DFT results

[GW (G0W0 from PBE)] monoclinic ordered W0.5Mo0.5O3 (space group Pm, monoclinic), +2% biaxial strain in the (001) plane: calculated energy band gap = 3.1 eV
[HSE06+D3(BJ)] HgCdC2O6 (space group R-3), +4.5% biaxial strain in the (0001) plane: calculated energy band gap = 2.8 eV
[GGA-PBEsol] trigonal Zn6S3SeTe2 (space group P3m1, trigonal), +1.6% biaxial strain in the (0001) plane: calculated energy band gap = 0.4 eV
[r²SCAN] Lu2InGaSe6 (space group P-3m1): calculated energy band gap = 0.0 eV
[LAK] hexagonal BiAgSr (space group P63/mmc, hexagonal): calculated energy band gap = 0.0 eV
[HSE] cubic SrZrO3 (space group Pm-3m): calculated energy band gap = 4.9 eV
[revTPSS] trigonal CSi5 (space group P3m1, trigonal): calculated energy band gap = 0.0 eV
[r2SCAN+SOC] ZrSSe (space group P3m1): calculated energy band gap = 0.6 eV [measured: ZrSSe (P-3m1): band gap = 1.46 eV (single crystal, n-type, approximate)]
[r²SCAN] hexagonal PbVS2 (space group P63/mmc, hexagonal), -3% biaxial strain in the (11-20) plane, other dimensions held: calculated energy band gap = 0.0 eV
[PBE0@PBE] orthorhombic ordered Sn0.75Ge0.25O2 (space group Pmmm, orthorhombic), +2.25% shear strain between [001] and [010]: calculated energy band gap = 2.8 eV
[GLLB-SC] orthorhombic Zn2CdS3 (space group Imm2, orthorhombic), -0.5% biaxial strain in the (100) plane: calculated energy band gap = 2.9 eV
[WC] trigonal Zn4Cd3MgO8 (space group P3m1, trigonal): calculated energy band gap = 0.3 eV
[HSE06@PBE] GeSi3O8 (space group C2/m), +2% biaxial strain in the (100) plane, other dimensions held: calculated energy band gap = 5.3 eV
[PW91] trigonal CaSn2AsBi (space group P3m1, trigonal): calculated energy band gap = 0.0 eV
[LAK] rock-salt yttrium monobismuthide: calculated energy band gap = 0.0 eV [measured: band gap = 0 eV (metallic, no gap)]
[GW (G0W0 from PBE)] tetragonal ordered Mg0.5Zn0.5O (space group P4/mmm, tetragonal), -3% uniaxial strain along [100]: calculated energy band gap = 3.5 eV [measured: Mg0.5Zn0.5O (alloy): band gap = 4.5 eV (film)]
[rev-vdW-DF2] trigonal RhAsF (space group P3m1, trigonal), at 2 GPa: calculated energy band gap = 0.0 eV
[PBE+D3] trigonal ordered ZnS0.5Se0.5 (space group P3m1, trigonal): calculated energy band gap = 1.5 eV
[GW (G0W0 from PBEsol)] tetragonal lead metastannate (space group P4mm, tetragonal): calculated energy band gap = 2.6 eV [measured: PbSnO3 (Fd-3m): band gap = 2.8 eV (powder, UV-vis diffuse reflectance)]
[GGA-PBE] rhombohedral Zn3MgGeO6 (space group R3m, rhombohedral): calculated energy band gap = 0.3 eV
[TASK] trigonal ordered CdS0.5Se0.5 (space group P3m1, trigonal): calculated energy band gap = 2.2 eV
[PW91] tetragonal ordered Zr0.5Ti0.5N (space group P4/mmm, tetragonal), -2.4% biaxial strain in the (001) plane: calculated energy band gap = 0.0 eV
[GGA-PBEsol] K3Cl2Br (space group I4/mmm), +3% uniaxial strain along [110], other dimensions held: calculated energy band gap = 4.6 eV
[GGA-PBE] monoclinic InSb3STe2Se3 (space group Cm, monoclinic) (remark: doubtful: the gap is so narrow that the bands may be crossed or inverted): calculated energy band gap = 0.1 eV